At the PBE level, YSc3In3N7 in I4mm (+3.6% shear strain between [110] and [001]) (remark: doubtful: the gap is so narrow that the bands may be inverted) shows a harmonic mean of the directional hole effective masses of 0.354 mₑ.

According to PBE+D3(BJ), ReZrS$_{3}$Te in P3m1 has a formation energy per atom of -0.7 eV atom⁻¹.

According to PBE, the Bi-Pd compound BiPd in Pm$\bar{3}$m has a formation energy per atom of -0.2 eV atom⁻¹.

According to LDA, ferroelectric orthorhombic hafnium oxide has an energy relative to the fluorite phase of -39.12 meV per atom.

At the r²SCAN level, ordered ZrS$_{1.5}$Te$_{0.5}$ in P3m1 (+3% biaxial strain in the (0001) plane) shows a mean density of states in a window of roughly ±0.2 eV centred on E$_{F}$ of 0.306 states/eV per atom.

According to r²SCAN, Ba3CaCo2O6 in Cm has a net magnetic moment μ of 0.0 μB/atom.

At the PBEsol level, InAl2GaPAs3 in Pm (+1.5% biaxial strain in the (001) plane, other dimensions held) shows a mean NN distance of 2.455 Å, a d$_{min}$(P–first shell) of 2.381 Å and a d$_{max}$ from P to its first coordination shell of 2.564 Å.

At the r²SCAN+rVV10 level, GeSi7 in P3m1 shows an average volume per atom of 20 Å^3/atom.

According to WC, indium tin telluride (InSnTe$_{2}$) in P4/mmm (-1% biaxial strain in the (001) plane) has a mean Fermi velocity ⟨v$_{F}$⟩ of 5.985 10⁵ m/s.

As measured, Pb0.5Sr0.5TiO3 (alloy) has an optical gap of 3.55 eV (film). At the HSE06 level, strontium lead titanium oxide (SrPbTi$_{2}$O$_{6}$) in P4/mmm (-3% biaxial strain in the (001) plane) shows a calculated band gap E$_{g}$ of 3.0 eV.

According to PBE, lanthanum iron selenide (LaFeSe$_{3}$) in Pm$\bar{3}$m has a mean density of states in a window of roughly ±0.2 eV centred on E$_{F}$ of 0.969 states/eV per atom, a DOS spin polarization near E$_{F}$ of -68.71 % and a largest on-site spin moment of 2.587 μB.

According to PBEsol, Mn3Al in I4/mmm (+1% biaxial strain in the (001) plane) has a mean density of states in a window of roughly ±0.2 eV centred on E$_{F}$ of 0.940 states/eV per atom, a mean Fermi velocity ⟨v$_{F}$⟩ of 2.562 10⁵ m/s, a DOS spin polarization near E$_{F}$ of -50.72 %, a largest on-site spin moment of 2.499 μB, an E$_{strain}$ of 0.712 meV per atom and an average in-plane stress (tensile positive) of 1.172 GPa.

At the PBEsol level, TaTi$_{4}$C$_{2}$N$_{3}$ in R3m shows an average volume per atom of 10 Å^3/atom.

According to PBEsol, tantalum titanium carbide (Ta$_{5}$TiC$_{6}$) in C2/m (+2.4% biaxial strain in the (001) plane, other dimensions held) has a mean density of states in a window of roughly ±0.4 eV centred on E$_{F}$ of 0.321 states/eV per atom, an E$_{strain}$ of 28.88 meV per atom and an average in-plane stress (tensile positive) of 16.88 GPa.

According to PBEsol+D3, ordered GaTe$_{0.25}$Se$_{0.5}$S$_{0.25}$ in P3m1 (remark: without LO-TO splitting) has a top zone-centre optical mode of 327 cm⁻¹.

According to GW (G0W0@PBE), strontium zirconate (SrZrO$_{3}$) in P4mm has a calculated band gap E$_{g}$ of 5.0 eV.

According to r²SCAN, BaSi$_{6}$N$_{8}$ in Imm2 (+1% biaxial strain in the (100) plane) has a CBM effective mass of 1.04 mₑ.

According to PET-OMat-S (machine-learned potential), tungsten nickel silicide (WNiSi$_{4}$) in C2/m has a bulk modulus of 162 GPa.

According to PBEsol, Nb$_{6}$AsP$_{5}$ in Cm (remark: doubtful: it includes the strain energy of another functional's geometry) has a formation energy per atom of -1.0 eV atom⁻¹.

At the PBE level, hexagonal iron selenide in P6$_{3}$/mmc shows a mean density of states in a window of roughly ±0.2 eV centred on E$_{F}$ of 1.097 states/eV per atom, a DOS spin polarization near E$_{F}$ of -42.35 % and a largest on-site spin moment of 2.350 μB.

At the PBE level, Sr4Al2TaNbO12 in I4/mmm shows a softest optical mode frequency at q = 0 (negative if unstable) of -149.4 cm⁻¹.

According to MS2, an isolated sheet of cadmium iodide (CdI$_{2}$) has a VBM depth below vacuum of 6.6 eV.

At the PBE level, P$_{2}$TaOsO$_{8}$ in I$\bar{4}$ shows an average volume per atom of 10 Å^3/atom.

According to PBE, gallium arsenide (GaAs) (-3% uniaxial strain along [001], other dimensions held) has a softest optical mode frequency at q = 0 (negative if unstable) of 266.2 cm⁻¹.

At the MACE-MPA-0 (machine-learned potential) level, LaGa6 in Pm-3m shows an average volume per atom of 30 Å^3/atom.

As measured, unstrained FeNi (P4/mmm) has a volume of 11.49 Å³/atom (diffraction). At the MEAM (force field) level, L10 FeNi (-2.4% biaxial strain in the (001) plane) shows an average volume per atom of 11 Å^3/atom.

At the PET-OMat-S (machine-learned potential) level, a sheet of GaS shows a softest optical mode frequency at q = 0 (negative if unstable) of 66.00 cm⁻¹.

According to PBEsol, double perovskite BYNO (-2% biaxial strain in the (111) plane) has an E$_{strain}$ of 9.813 meV per atom and an average in-plane stress (tensile positive) of -5.143 GPa.

At the PW91 level, Ga6PAs2Sb3 in Pm (-0.5% uniaxial strain along [010]) (remark: doubtful: so small a gap may close between the k-points) shows a calculated band gap E$_{g}$ of 0.0 eV.

At the SevenNet-0 (machine-learned potential) level, the Ir-Co compound IrCo$_{3}$ in Cmc2$_{1}$ shows an average volume per atom of 12 Å^3/atom.

According to LDA (VWN), hafnium zirconium tin oxide (Hf$_{2}$ZrSnO$_{8}$) in C2/m (remark: doubtful) has a harmonic mean of the directional hole effective masses of 0.896 mₑ.

According to PET-OMAD-S+D3(BJ) (machine-learned potential), ordered WS$_{0.5}$Se$_{1.5}$ in P$\bar{6}$m2 (P-6m2 order with 20% unlike pairs) has an average volume per atom of 18 Å^3/atom.